r2SCAN+U+rVV10 run on BaTiF6 [R-3m], (11-20) surface finished: E_vac − E_VBM = 9.4 eV
r2SCAN run on (110)-oriented B1 Nb1 Os1 surface [#55] finished: E_vac − EF = 3.9 eV
r2SCAN+rVV10 run on (110)-oriented Cu1 Hf1 surface [#129] finished: E_vac − EF = 4.4 eV
PBEsol, with HSE06's band energies run on CaBi2O6 [P-31m] finished: acoustic-mode share of the resistance to electron transport, to the nearest 5 percent = 0.00 %, electron transport relaxation time τe = 27 fs, electron mobility μe along the most favorable axis, from full electron–phonon matrix elements = 140 cm²/Vs, thermopower magnitude at an electron density of 10¹⁸ cm⁻³ from the same model = 320 μV K⁻¹, m*_DOS (electrons, HSE06 bands) = 0.38 m₀, electron mobility perpendicular to the c axis in a tetragonal, trigonal or hexagonal crystal = 140 cm²/Vs
Meep, on r2SCAN run on LaNi3In6 [Pmmn] finished: dense-line contrast of the mask = 92.4 %, mask-induced best-focus difference between two pitches = 14.7 nm
r2SCAN run on Nb1 O7 Y3 [#20] finished: ion-clamped dielectric constant (r²SCAN) = 4.37
r2SCAN, from the optical spectrum run on SrNiO3 [Pm-3m] finished: intraband plasma frequency = 4.02 eV
r2SCAN run on Cu3 O12 Ru4 [#204] finished: density ρ = 6.61 g/cc, energy above the convex hull of competing phases = -6 meV per atom, cohesive energy of the solid = 4.75 eV atom⁻¹, Fermi-level density of states = 0.25 per eV per atom
r2SCAN run on (211)-oriented Al1 Co1 Ga4 surface [#140], spin polarization neglected finished: surface formation energy = 1.1 J m⁻²
r2SCAN+rVV10 run on Al2 S2 Se1 [#109] finished: ΔEf = -1.2 eV atom⁻¹
HSE06+D3 run on Sb3 Sc1 Te6 [#11] finished: cell volume per atom = 30 A^3/atom
r2SCAN+U run on Ruddlesden-Popper Sr3Fe2O6 [I4/mmm] finished: ΔEf = -2.5 eV atom⁻¹ [measured: formation enthalpy = -684.6 kcal/mol (298 K)]
Boltzmann equation in r2SCAN, with In's mass set to 40 run on In1 O4 Pd2 [#88], temperature: 300, mass of: In, mass: 40.0 (remark: without scattering by electrons; metallic, and in good metals electrons carry most of the heat; the lattice part leaves out scattering by electrons, so may be too high) finished: κL along b at 300 K (r2SCAN, phonon BTE, modified mass for one element) = 9.54 W/(m K), c-axis lattice thermal conductivity at 300 K from the Boltzmann transport equation in r2SCAN with the atomic mass of one element altered = 6.03 W/(m K)
r2SCAN run on Al4 Mo1 [#8] finished: G-modulus = 81 GPa, Young's modulus E = 197 GPa
Meep, on r2SCAN+rVV10 with the gap of HSE06 run on half-Heusler ZrPdSn finished: wire grid polarizer contrast ratio at 193 nm = 22.1 dB, wire-grid polarizer transmittance at 193 nm = 34 %
an optimally tuned hybrid (PBE-based, with a spin-orbit correction) run on cadmium(II) oxalate [#14] finished: calculated difference between the minimum direct gap and the fundamental gap with the optimally tuned hybrid functional = 0.08 eV
HSE06 run on Cu3GaS4 [I-42m] finished: cell volume per atom = 18 A^3/atom
r2SCAN+rVV10 run on Nb2 O8 Zn1 Zr1 [#3] finished: cell volume per atom = 12 A^3/atom
r2SCAN+rVV10 run on Cd3 Mg1 S4 [#215] finished: maximum thickness-extensional electromechanical coupling k_t² = 2.2 %, d33,max = 7.6 pC/N, e33,max = 0.39 C m⁻², maximum effective transverse piezoelectric coefficient e31,f = 0.38 C m⁻², largest g33 over all crystal orientations = 99.3 mV m/N, maximum piezoelectric energy-harvesting FOM (e31,f)²/(ε_0ε_r) = 2.0 GPa
r2SCAN run on (321)-oriented dichromium boride surface [#140], spin polarization neglected finished: surface formation energy = 3.9 J m⁻²
r2SCAN run on ScNi4As2 [P42/mnm], (111) surface, no spin finished: surface formation energy = 1.6 J m⁻²
r2SCAN+rVV10 run on Bi2 O1 Sr1 Ti2 [#123] finished: site magnetic moment (max.) = 0.49 μ_B, Js = 0.00 T, absolute spin polarisation at the Fermi level = 0.00 %, energy gain of the FM state over the most stable alternative spin configuration = -23 meV per magnetic atom
r2SCAN run on Al1 Cu2 Ga1 Se4 [#82] finished: a-axis lattice thermal conductivity at 300 K (r2SCAN, phonon BTE) = 6.78 W/(m K), lattice thermal conductivity along the b axis at 300 K (BTE, r2SCAN) = 6.78 W/(m K), lattice thermal conductivity along [001] at 300 K obtained by solving the BTE with r2SCAN force constants = 6.80 W/(m K), phonon mean free path at which the normalized cumulative κL reaches 0.5 (BTE with r2SCAN, T = 300 K) = 244.4 nm, mean κ_lat at 300 K with no phonon–isotope scattering (r2SCAN phonon BTE) = 6.84 W/(m K), r2SCAN BTE 4ph share of heat-carrying phonon scattering at T = 300 K = 14.5 %
r2SCAN run on Ca2Mg2As2O [C2/m] finished: ΔEf = -1.6 eV atom⁻¹
r2SCAN, quasi-harmonic to first order run on Co7 Ni1 Si16 [#225] finished: mean linear thermal expansion coefficient at 300 K from r2SCAN = 8.2 ppm/K, r²SCAN mean coefficient of linear thermal expansion (CLTE) between 300 and 1000 K = 9.3 ppm/K, mode-averaged Grüneisen parameter at 300 K calculated with the r²SCAN functional = 1.67, r2SCAN thermal pressure coefficient at 300 K = 4.66 MPa/K
r2SCAN run on BaPd3As [Imma] finished: density ρ = 8.10 g/cc, energy above the convex hull of competing phases = 46 meV per atom, cohesive energy of the solid = 4.16 eV atom⁻¹, Fermi-level density of states = 0.28 per eV per atom
r2SCAN run on Cd1 Pt1 Sr1 [#62] finished: cell volume per atom = 24 A^3/atom [measured: volume = 24.41 Å³/atom (298 K, diffraction)]
HSE06 run on I2 Lu2 Si1 [#166] finished: calculated band-gap energy = 0.5 eV
r2SCAN+rVV10 run on SrAu2SiSe4 [C2221], (021) surface (remark: may be polar) finished: surface formation energy = 0.6 J m⁻²
r2SCAN+rVV10 run on Bi2 Co1 Y6 [#44] finished: density ρ = 6.71 g/cc, energy above the convex hull of competing phases = 13 meV per atom, cohesive energy of the solid = 4.58 eV atom⁻¹, Fermi-level density of states = 0.47 per eV per atom
BSE on r2SCAN run on Al2 Ge1 S1 [#122] finished: X-ray linear dichroism (XLD) at the sulfur K edge = 0.08 Mb, E_CBM − E_peak for the first S K-edge XANES peak (BSE) = -1.0 eV
DD-r2SCANH with spin-orbit coupling run on Ga2 Si1 Te1 [#122] finished: calculated band-gap energy = 1.3 eV